DFT results

Task: estimate the DFT-PBE result for Fe substituting for Co in YCoGa5 (space group P4/mmm) (1 in 4).
Answer: substitutional energy 0.4 eV

Task: estimate the GLLB-SC result for the (010) orthorhombic SnSi$_2$Ge$_3$ surface (space group Imm2) (18.2 Å thick hydrogen-passivated film).
Answer: calculated band gap 0.9 eV

Task: estimate the DFT-PBEsol result for rock-salt LaP (space group Fm-3m) (remark: doubtful).
Answer: average DOS within approximately ±0.2 eV of the Fermi level 0.101 states/eV per atom

Task: estimate the PW91 result for monoclinic ordered In$_{0.8}$Al$_{0.2}$Sb$_{0.4}$As$_{0.6}$ (space group C2).
Answer: calculated band gap 0.0 eV

Task: estimate the DFT (r2SCAN) result for the (0001) hcp Ni surface (12.1 Å thick) (remark: doubtful: the cells may be in different spin or electronic states, so their differences needn't come from the stated change).
Answer: magnetization M 0.7 Bohr magnetons per atom

Q: What does HSE06@PBE give for the (110) monoclinic ordered PbSe$_{0.8}$Te$_{0.2}$ surface (space group C2/m) (8.2 Å thick)?
A: The electron affinity is 3.5 eV.

Task: estimate the PBE0@PBE result for an ultrathin sheet of rhombohedral GeI$_2$ (space group R-3m) (1L).
Answer: calculated E$_g$ (direct) 3.983 eV
Measurements on bulk GeI2 (P-3m1) find a band gap of 2.59 eV (optical measurement).

Task: estimate the DFT (r2SCAN) result for the (100) surface of IrPdGe (space group P4/nmm) (3.9 Å film) (remark: doubtful: it includes the strain energy of another functional's geometry).
Answer: surface energy 1.6 J/m²

Q: What does PBE+D3(BJ) give for a sheet of 3R-MoS2 (space group R3m) (2 layers) (remark: doubtful)?
A: The ionization potential is 5.3 eV.
In experiments on MoS2 (2H monolayer, P63/mmc), the ionisation energy is 6.02 eV (monolayer, UPS).

Task: estimate the PET-MAD-S 1.6 (machine-learned potential) result for a neutral Zr vacancy (next to 6 Pt, 5 Si and 4 Zr) in Zr3TiPt4Si4 (space group Pm) (24-atom cell, from the pure elements).
Answer: ΔE$_f$ 3.8 eV

Task: estimate the HSE06@PBE result for MgZn2HgSe4 (space group Pmm2).
Answer: calculated widest band gap in the vicinity of the Fermi level 1.476 eV and calculated energy separation between the highest filled and lowest empty states 1.476 eV

Q: What does PBE+D3(BJ) give for an ultrathin sheet of tetragonal CuSe (space group P4/nmm) (1L)?
A: The work function φ is 5.6 eV.

Q: What does DFT (r2SCAN) give for LaIrGe3 (space group I4mm)?
A: The average volume per atom is 20 Å3/atom.

Q: What does DFT-PBEsol give for orthorhombic Al$_2$GaN$_3$ (space group Cmc2$_1$)?
A: The calculated band gap is 3.3 eV.
As measured, Al2GaN3 (alloy, P63mc) has a band gap of 4.87 eV (film, optical transmittance and reflectance).

Q: What does HSE06@PBE give for an ultrathin sheet of rhombohedral WSSe (space group R3m) (3L)?
A: The calculated band gap is 1.0 eV.
Experiment gives WSSe (R3m) an optical gap of 1.77 eV (film, 1 layer, 295 K, micro-photoluminescence peak).

Q: What does DFT-PBEsol give for the (001) monoclinic ordered Ge$_{0.5}$Si$_{0.5}$O$_2$ surface (space group P2/c) (7.0 Å thick) (remark: doubtful: it includes the strain energy of another functional's geometry)?
A: The surface energy is 2.1 J/m².

Q: What does PET-OMAD-S (machine-learned potential) give for trigonal SiNb$_2$N$_3$ (space group P-3m1)?
A: The heat of formation is -0.9 eV/atom.

Task: estimate the DFT-PBEsol result for In substituting for Sn (site 1 of 2) in CdZnSn2O6 (space group R3) (1 in 8).
Answer: lattice parameter along the a axis 5.417 angstrom, unit-cell parameter c 14.36 angstrom, average distance from the impurity site to the 6 nearest atoms 2.180 angstrom and lattice volume change on a per-atom basis 0.205 %

Task: estimate the DFT (r2SCAN) result for tetragonal Nb$_2$VCN$_2$ (space group I4/mmm).
Answer: average DOS within approximately ±0.2 eV of the Fermi level 0.499 states/eV per atom

Task: estimate the DFT (LDA) result for a (010) film of WMo (about 9 Å thick ({110} on the underlying cubic axes), with Ru for the outermost Mo).
Answer: average DOS within approximately ±0.2 eV of the Fermi level 1.177 states/eV per atom

Q: What does EAM (force field) give for trigonal TaW$_2$ (space group P-3m1)?
A: The average volume per atom is 16 Å3/atom.

Q: What does PBE+D3(BJ) give for an ultrathin sheet of rhombohedral AsSbI$_6$ (space group R3) (2L)?
A: The m$_h$* (harmonic average over directions) is 1.113 m_0.

Q: What does PET-OMat-S (machine-learned potential) give for an ultrathin sheet of PdNb$_2$S$_6$?
A: The heat of formation is -0.8 eV/atom.

Task: estimate the PBE+D3 result for a neutral interstitial hydrogen atom (H$_{\mathrm{i}}$) in zinc-blende ZnSe (space group F-43m) (periodic cell with 32 atoms).
Answer: total spin moment per cell 0.926 μB and maximum site-projected spin moment 0.223 μB

Task: estimate the RPBE result for the (11-20) rhombohedral Mo$_2$N surface (space group R-3m) (7.2 Å thick) (remark: doubtful: it includes the strain energy of another functional's geometry).
Answer: surface energy 2.6 J/m²

Q: What does DFT (r2SCAN) give for the (11-20) α-GeTe surface (8.4 Å thick)?
A: The electron affinity is 4.1 eV.
In the lab, GeTe (R3m) shows an electron affinity of 4.2 eV (2e+20 carriers per cm³, from Al-Al2O3-GeTe junction, tunnelling).

Q: What does DFT (r2SCAN) give for Pb substituting for In (site 1 of 3) in In3Al2As4Sb (space group P1) (1 in 9)?
A: The substitutional energy is 1.4 eV.

Q: What does PW91 give for a film with its surfaces parallel to the (100) planes of LaFeSi (roughly 8 angstroms thick, using the ordered phase's crystallographic axes)?
A: The work function φ is 3.2 eV.

Q: What does DFT (r2SCAN) give for trigonal TaNbC (space group P3m1)?
A: The average DOS within approximately ±0.4 eV of the Fermi level is 0.296 states/eV per atom.

Task: estimate the TPSS result for indium at the lithium position (InLi) in hexagonal NaLiHg (space group P-6m2) (1 out of 12).
Answer: average DOS within approximately ±0.4 eV of the Fermi level 0.446 states/eV per atom

Q: What does DFT-PBE give for Cd substituting for Ga in GaAlNAs (space group P3m1) (1 in 9)?
A: The lattice parameter along the a axis is 3.616 angstrom, the unit-cell parameter c is 6.081 angstrom, the average distance from the impurity site to the 3 nearest atoms is 2.436 angstrom and the lattice volume change on a per-atom basis is 0.876 %.

Task: estimate the DFT-PBEsol result for the (11-20) trigonal Co$_2$NiSi$_6$ surface (space group P-3m1) (7.5 Å thick).
Answer: average DOS within approximately ±0.2 eV of the Fermi level 0.526 states/eV per atom